Computed values

CdZnTeSe (R3m) / r2SCAN+rVV10 / average volume per atom: 28 Å³ per atom
CuMgInTe3 (I-42d) / DFT (r2SCAN) / ΔE_f: -0.6 eV atom⁻¹
Zn(N3)2 (zinc diazide) (P21/c), substitutional Na on the Zn site / the study of a defect (r2SCAN+rVV10, along one configuration coordinate) / full width at half maximum of the defect emission at 300 K: 0.90 eV / defect Huang-Rhys factor S: 460.4
Hf2 N2 Re1 (I4/mmm) / DFT (r2SCAN) / net magnetization: 0.0 μB per atom
Ag1 Pd15 Sn4(1 1 5) (P4/mmm) / DFT (r2SCAN) / specific surface energy: 1.2 J/m²
In17 Se27 Tc1 (P1) / r2SCAN+rVV10 / average volume per atom: 26 Å³ per atom
Cu2 Ge1 S3 Te1 Zn1 (Cm), substitutional Nb on the Cu site / the study of a defect (r2SCAN, along one configuration coordinate) / full width at half maximum of the defect emission at 300 K: 0.21 eV / defect Huang-Rhys factor S: 5.0
Ca2 O17 P6 (P21) / r2SCAN+rVV10 / ρ_calc: 2.43 g/cc / ΔE vs. competing phases: 8 meV atom⁻¹ / cohesive energy E_c: 5.56 eV atom⁻¹
Ga3 N1 O3 (Imm2) / DFT (r2SCAN) / average volume per atom: 10 Å³ per atom
F8 Hf1 Pb2 (C2/m) / r2SCAN+rVV10 / ΔE_f: -3.3 eV atom⁻¹
Co3 Ir1 Sc2(10-10) (P63/mmc) / DFT (r2SCAN) / specific surface energy: 1.9 J/m²
Al1 Pd2 Sr1 (Pmmn) / DFT (r2SCAN) / net magnetization: 0.0 μB per atom
Ga1 Nb1 Si1(1 0 0) (Fdd2) / DFT (r2SCAN) / vacuum work function: 4.0 eV
Hg1 O2 Pb1 (R-3m) / G₀W₀@r2SCAN / computed E_g^G₀W₀: 2.22 eV
ZnGa2Ge3Te2 (C2), neutral Te vacancy, Te-rich / DFT (r2SCAN) / E_f: 2.6 eV
cadmium cobaltite spinel / r2SCAN+rVV10 / average volume per atom: 10 Å³ per atom
Mo2O3 (molybdenum sesquioxide) (R-3c) / DFT (r2SCAN) / rigidity modulus: 169 GPa / E-modulus: 426 GPa
As1 In31 S16 Te32 (Cm) / HSEsol / average volume per atom: 32 Å³ per atom
cubic BaSnO3 (Pm-3m) / hybrid DFT (HSE06) / computed min. direct gap: 2.95 eV / computed fundamental gap including spin–orbit effects: 2.51 eV; vs experiment: smallest direct gap = 3.57 eV (cubic perovskite, single crystal, 300 K, STEM-EELS), band gap = 3.1 eV (perovskite)
Co16 Ru47 Zn1 (Cm) / DFT (r2SCAN) (remark: the magnetic order is undecided) / maximum local magnetic moment: 1.38 μB / spontaneous magnetization: 0.00 T / spin polarization ratio at the Fermi energy (absolute value): 0.00 %
B2 C2 Mg1 (Pnnm) / hybrid DFT (HSE06) / average volume per atom: 9 Å³ per atom
Br3 In1 K1 (P-3) / r2SCAN+rVV10 / ρ_calc: 3.92 g/cc / ΔE vs. competing phases: -28 meV atom⁻¹ / cohesive energy E_c: 2.97 eV atom⁻¹
Ca3 Cu6 Sn5 (Immm) / r2SCAN+rVV10 / ρ_calc: 6.65 g/cc / ΔE vs. competing phases: 13 meV atom⁻¹ / cohesive energy E_c: 3.83 eV atom⁻¹ / N(E_F): 0.35 per eV per atom
LiZnAsO4 (I-4) / derived from HSE06, and from the study of self-trapping (r2SCAN+rVV10, with the carrier's self-interaction removed), with any spin-orbit correction / computed separation of the self-trapped hole level from the CBM (any SOC correction included in the gap): 3.22 eV
Cu2ZnGeTeSe3 (Cm) / r2SCAN+rVV10 / average volume per atom: 23 Å³ per atom
SrCa3O4 (Pm-3m) / r2SCAN+rVV10 / compression modulus: 113 GPa
Au1 Se2 Sn3 (I4/mmm) / r2SCAN+rVV10 / lowest antisite pair formation energy: 1.01 eV
Fe1 Mn3(0 1 1) (P1), slab: large / BEEF-vdW, on RPBE's structures (remark: relaxed again to a volume 10% smaller than its try's) / BEEF-vdW nitrogen adsorption energy E_ads: -1.44 eV
NaYP2O7 (P21) / r2SCAN+U, at the ground state's structure / estimated depth of the Ce³⁺ 5d level below the conduction band edge: 1.06 eV
K2Si4O9 (P63/m) / hybrid DFT (HSE06) / computed min. direct gap: 6.95 eV / ρ_calc: 3.05 g/cc / ΔE vs. competing phases: 24 meV atom⁻¹; vs experiment: K2Si4O9 (phase not stated): density = 2.335 g/cm³
O6 Ta2 V1 (P42/mnm) / r2SCAN+U / maximum local magnetic moment: 2.15 μB / spontaneous magnetization: 0.00 T / lowest energy among non-FM spin configurations, referenced to FM: -10 meV per magnetic atom
Ca1 N2 Zr1 (R-3m), pair: Ca Zr / PET-MAD, in a cluster expansion on structures that the potential relaxed and DFT didn't / critical temperature for disordering predicted by a machine-learned interatomic potential's cluster expansion: 2070 K / temperature at which the structure becomes fully disordered in a cluster expansion trained on machine-learning potential energies: 2160 K / proportion of antisites at 1000 K predicted by a cluster expansion of machine learning interatomic potential energies: 0.2 % / ordering energy from an MLIP-based cluster expansion: 65 meV atom⁻¹